anti-ThCr2Si2-type La2BiO2: calculated and measured properties

Lattice constant a
- calculated, PBE: 4.093 Å
- calculated, PBEsol: 4.031 Å
- calculated, r2SCAN: 4.077 Å
- lab: 4.084 Å (powder)

Lattice constant c
- calculated, PBEsol: 14.06 Å
- calculated, PBE: 14.3 Å
- calculated, r2SCAN: 14.23 Å
- lab: 13.99 Å (powder)